Simulation summary

PBEsol+SOC gives VMnIrNi (Pmmm) (-1% uniaxial strain along [100]) (remark: doubtful) a net spin moment of 0.4 μB/atom.

LC-ωPBE gives CuSiO3 (Pmma) (-1.5% axial strain in the [010] direction) (remark: not the ground state) a net spin moment of 0.2 μB/atom.

DFT (PBEsol) predicts that Pt2Ti2Mg (Immm) (same cell size and shape as MgSc2Pt2) has a net spin moment of 0.1 μB/atom.

DFT (PBEsol) gives GaMnGe (P4/nmm) (under biaxial strain of -3.6% in the (100) plane) a net spin moment of 0.5 μB/atom. In the lab, unstrained GaMnGe (P4/nmm) shows a saturation moment per atom of 0.5533 μB (4.2 K, saturation magnetization).

PBEsol+U gives wolframite-type MoNiO4 (P2/c) (under biaxial strain of -3% in the (001) plane) (remark: not the ground state) a net spin moment of 0.3 μB/atom.

HSE06 hybrid DFT gives Fe2Sr3O5 (Immm) a net spin moment of 0.8 μB/atom.

DFT (PBEsol) gives rhombohedral V2O3 (under biaxial strain of -1% in the (11-20) plane) a net spin moment of 0.4 μB/atom.

HSE06 hybrid DFT predicts that InCu2Co (P4/mmm) (same cell size and shape as PdCu2In) has a net spin moment of 0.5 μB/atom.

r2SCAN+rVV10 gives MnRb2F4 (I4/mmm) a net spin moment of 0.0 μB/atom.

TPSS gives Al3Ni2Y (P6/mmm) (same cell size and shape as YPd2Al3) a net spin moment of 0.0 μB/atom.

rVV10 predicts that VO2 (P6_3mc) has a net spin moment of 0.3 μB/atom.

DFT (PBEsol) predicts that CuCoSr2 (R3m) has a net spin moment of 0.1 μB/atom.

HSE06 hybrid DFT gives MoFr2OBr5 (I4mm) a net spin moment of 0.1 μB/atom.

vdW-DF-cx gives Au5V (P2/m) a net spin moment of 0.0 μB/atom.

rVV10 predicts that CoC2N2S2 (C2/m) (under 0.5 GPa) has a net spin moment of 0.1 μB/atom.

OFR2 gives Mn2CoGa (F-43m) (remark: doubtful: the run may have ended in a false, metastable or unconverged electronic or spin state) a net spin moment of 1.9 μB/atom. Experiment gives it a saturation moment per atom of 0.5125 μB (polycrystal, 5 K, SQUID VSM magnetisation).